DFT results

Calculations on HfZrNiCo (space group F-43m) (on the lattice of HfZrRuCo) with r²SCAN yield a density of states N(E) averaged over approximately E_F ± 0.2 eV of 0.735 states/eV per atom, a Fermi velocity averaged over the Fermi surface of 3.605 10⁵ m/s, a spin polarization near the Fermi level of 7.06 %, a G_VRH of 51.96 GPa, a polycrystalline Young's modulus (Hill) of 136.8 GPa and a second-order elastic constant C11 of 183.7 GPa.
Calculations on MgHF (space group Pmn21) with G0W0+BSE yield a 193 nm extinction coefficient of 0.000.
Calculations on Zr4CrN5 (space group R-3m) with r²SCAN yield a volume per atom of 11.4 Å³ per atom.
Calculations on C2H2N6O4 (space group P21/c) (at 6 GPa) with BEEF-vdW yield a volume per atom of 9.6 Å³ per atom. In the lab, C2H2N6O4 (P21/c) at ambient pressure shows a volume of 11.47 Å³/atom (293 K, diffraction).
With HSE, we obtain for Cu2I4BrCl (space group Pm) a volume per atom of 32.8 Å³ per atom.
Calculations on Rh3Ir (space group P63/mmc) with r²SCAN yield a theoretical bandgap of 0.00 eV.
Calculations on Ta4VW (space group Pmmm) with HSE yield a theoretical bandgap of 0.00 eV.
With HSE06+BSE, we obtain for Ca2ScNbO6 (space group Fm-3m) (on the lattice of Sr2ScNbO6) an E_b (lowest direct exciton) of 0.502 eV and an index of refraction n at a wavelength of 589 nm accounting for electron-hole attraction of 2.283.
With HSE06+D3, we obtain for C6H7IO3 (space group P1) a volume per atom of 11.1 Å³ per atom.
With GGA-PBEsol, we obtain for FeCo2Ni (space group I-4m2) a theoretical bandgap of 0.00 eV.
With EAM (force field), we obtain for ZrFePd2 (space group I4/mmm) (remark: without LO-TO splitting) a highest Γ-point phonon frequency of 241 cm-1.
With GGA-PBEsol, we obtain for YbSb2O4I (space group P4/mmm) (remark: doubtful: two programs disagree under PBEsol) a density of states N(E) averaged over approximately E_F ± 0.2 eV of 0.244 states/eV per atom.
With GGA-PBEsol, we obtain for HgSe (space group P63/mmc) a ρ_calc of 8.268 g/cm³, a mean nearest-neighbour distance of 2.632 Å, an a-axis lattice constant of 4.559 Å and a Se-site bond length averaged over the 3 nearest neighbours of 2.632 Å. Measurements on HgSe (tiemannite, F-43m) find a density of 8.26 g/cm³ (given as specific gravity of mineral).
With HSE, we obtain for Sc6AlSn (space group P4/mmm) (+1.5% shear strain between [001] and [100]) a theoretical bandgap of 0.00 eV.
Calculations on Mg7S5Se2 (space group R-3m) (-2.4% biaxial strain in the (0001) plane) with MACE-MPA-0 (machine-learned potential) yield a volume per atom of 17.9 Å³ per atom.
With GGA-PBEsol, we obtain for diaboleite (H4Pb2CuO4Cl2) a volume per atom of 14.3 Å³ per atom. Experimentally, it has a volume of 14.63 Å³/atom (diffraction).
Calculations on Zr2FeAl3 (space group R-3m) (spins parallel) with DFT-LDA yield a density of states N(E) averaged over approximately E_F ± 0.4 eV of 0.983 states/eV per atom, a spin polarization near the Fermi level of -8.89 % and a highest spin magnetic moment among all atomic sites of 1.160 Bohr magnetons.
With WC, we obtain for Au5Si (space group C2/m) (remark: doubtful: it includes the strain energy of another functional's geometry) an E_form of 0.07 eV per atom.
With SevenNet-l3i5 (machine-learned potential), we obtain for L1₁-ordered PtCu a B_0 of 183 GPa.
With r²SCAN, we obtain for Cs2HgSe2 (space group C2/m) (+1.2% biaxial strain in the (001) plane) an electron effective mass m* of 0.41 m_e.
With r2SCAN+SOC, we obtain for CeGa (space group Cmcm) a theoretical bandgap of 0.00 eV.
With r²SCAN, we obtain for In3AlP2Sb2 (space group P3m1) (+1% biaxial strain in the (10-10) plane) a volume per atom of 29.1 Å³ per atom.
With MACE-MPA-0 (machine-learned potential), we obtain for K2InBiI6 (space group R3) a lowest zone-center optical phonon frequency (negative if imaginary) of 25.34 cm-1.
With HLE17, we obtain for GaAl4SbAs4 (space group Imm2) an electron effective mass m* of 0.11 m_e.